Compound, Symmetry, System, Functional, Result, expt.
baddeleyite-type NbNO, P21/c, -, PBE, cell volume per atom 10.8 Å³ per atom, volume = 10.65 Å³/atom (diffraction)
NaBrF, I4/mmm, at 1.5 GPa, PBEsol, computed smallest direct gap 0.941 eV, -
C5 Ge1 Si4, Cm, +4.5% (100) biaxial strain, PBEsol, computed bandgap 0.00 eV, -
Ga2 In3 P5, R3m, -0.75% strain applied along the [11-20] axis, PBEsol, "strain-induced change in total energy 0.432 meV atom⁻¹; uniaxial stress (+ tensile, − compressive) -0.757 GPa", -